Simulation summary

We ran vdW-DF-cx on a (111)-oriented surface of cuprite (Cu2O) (10.0-Å-thick slab) and found that its calculated smallest valence-to-conduction band gap at the same k-point is 0.499 eV. Experiment gives bulk Cu2O (cuprite, Pn-3m) a band gap of 2.17 eV. When arsenic on the selenium site in 1T-TiSe2 (1 out of 18) is calculated with LDA, the N(E) within ~0.4 eV of EF is 0.331 states/eV per atom. We ran HSE03 on SiGe3N4O2 (P1) (remark: doubtful: it includes the strain energy of another functional's geometry) and found that its ΔE_mix vs. Cmc21 Ge2N2O and Cmc21 Si2N2O is 2.071 meV atom⁻¹. We ran rev-vdW-DF2 on delafossite LaCuO2 and found that its calculated maximum bandgap in the neighbourhood of the Fermi energy is 2.621 eV and its calculated electronic gap between occupied and empty levels is 2.621 eV. We ran PBEsol on WPtPd (Imm2) and found that its unit cell dimension a is 2.756 angstrom, its unit-cell edge length b is 3.921 angstrom, its lattice parameter c is 8.203 angstrom, its density is 18.18 g/cm³, its nearest-neighbor distance averaged over all atoms is 2.709 angstrom and its shortest interatomic contact is 2.693 angstrom. When HfZr2W3N6 (P3) is calculated with PBE, the volume is 11.8 Å3/atom. When Mn substituting for Fe (next to 2 Co, 4 Fe and 6 Ni) in Fe2CoNi2 (Cm) (25% Mn) is calculated with r2SCAN (remark: doubtful: the average over energy may be far from the value at the Fermi level itself, and can even change the other way), the N(E) within ~0.4 eV of EF is 0.770 states/eV per atom. We ran LDA on a neutral antimony vacancy (site 1 of 3) in a sheet of BiSb3Se4Te2 (20 atoms per supercell) and found that its calculated maximum bandgap in the neighbourhood of the Fermi energy is 0.535 eV and its calculated electronic gap between occupied and empty levels is 0.000 eV. When a 2D slab of HfTaS2Te2 (P2/m) (2-layer-thick film) is calculated with r²SCAN+rVV10, the calculated band gap is 0.00 eV. We ran HSE06@PBE on w-AlN and found that its calculated maximum bandgap in the neighbourhood of the Fermi energy is 5.601 eV and its calculated electronic gap between occupied and empty levels is 5.601 eV. Measurements on it find a band gap of 6.2 eV (adamantine, 300 K). When Hf12CoAgBi4 (P-62m) is calculated with MS2, the N(E) within ~0.4 eV of EF is 0.580 states/eV per atom. When a (11-20)-oriented surface of ZnSiN2 (R3m) (6.1-Å-thick slab) is calculated with PBE+D3(BJ) (remark: doubtful: it includes the strain energy of another functional's geometry), the E_surf is 1.48 J/m2. We ran PBEsol on a neutral sulfur-on-tungsten antisite in a sheet of WSSe (36 atoms per supercell) (remark: doubtful) and found that its valence band maximum below the vacuum level is 4.77 eV. We ran PBE+D3(BJ) on a (100)-oriented surface of CsNa2BO3 (Pmmn) (11.7-Å-thick slab) (remark: doubtful: it includes the strain energy of another functional's geometry) and found that its E_surf is 0.78 J/m2. We ran PET-OMAD-S (machine-learned potential) on a (11-20)-oriented surface of Ag2CuIn (P3m1) (4.5-Å-thick slab) and found that its E_surf is 0.92 J/m2. When HfGeO4 (Cmmm) is calculated with PBE, the unit cell dimension a is 6.580 angstrom, the unit-cell edge length b is 6.716 angstrom and the lattice parameter c is 3.077 angstrom.